Computed values

According to GGA-PBEsol, Si2CGe (space group P3m1) (-2.4% uniaxial strain along [0001]) has an average volume per atom of 15 Å^3/atom.
At the DFT-LDA level, ordered Sn0.125Ge0.875Se (space group Cm, monoclinic) (biaxial ε∥ = +1.6%, (001) plane) shows an average volume per atom of 23 Å^3/atom.
According to r²SCAN, FeCoSi4 (space group R-3m, rhombohedral) has an average volume per atom of 13 Å^3/atom.
At the GFN1-xTB (tight binding) level, Ti4MoC5 (space group R-3m) shows an average volume per atom of 10 Å^3/atom.
At the MACE-MPA-0 (machine-learned potential) level, defect chalcopyrite zinc thiogallate (space group I-4, tetragonal) shows an average volume per atom of 22 Å^3/atom.
At the SevenNet-l3i5 (machine-learned potential) level, palladium diphosphide (space group C2/c, monoclinic) shows an average volume per atom of 17 Å^3/atom.
At the GGA-PBEsol level, Ba2TiSnO6 (space group Amm2, orthorhombic) (uniaxial strain ∥ [001]: +2.4%) shows an average volume per atom of 14 Å^3/atom.
Experimentally, LaOI (P4/nmm) has a volume of 26.12 Å³/atom (diffraction). At the r²SCAN level, PbFCl-type lanthanum oxyiodide (space group P4/nmm, tetragonal) shows an average volume per atom of 28 Å^3/atom.
At the r²SCAN level, Sr2HfRuO6 (space group C2/m, monoclinic) shows an average volume per atom of 13 Å^3/atom.
Experimentally, Sn (I4/mmm) has a volume of 29.51 Å³/atom (diffraction). At the GGA-PBEsol level, bct Sn (space group I4/mmm) shows an average volume per atom of 26 Å^3/atom.
According to GGA-PBE, Sc2InN3 (space group C2/m, monoclinic) has an average volume per atom of 12 Å^3/atom.
According to PET-MAD-S 1.6+D3(BJ) (machine-learned potential), LiCuBr2 (space group P-4m2, tetragonal) has an average volume per atom of 22 Å^3/atom.
According to GGA-PBEsol, zinc-blende manganese mononitride (space group F-43m, cubic) has an average volume per atom of 9 Å^3/atom.
At the SevenNet-0 (machine-learned potential) level, YPb2TaO6 (space group P4/mmm, tetragonal) shows an average volume per atom of 15 Å^3/atom.
According to GGA-PBEsol, GeSi2N4 (space group Pm, monoclinic) (biaxial ε∥ = +1.5%, (001) plane) has an average volume per atom of 11 Å^3/atom.
According to GGA-PBE, GaVCGe (space group R3m, rhombohedral) has an average volume per atom of 16 Å^3/atom.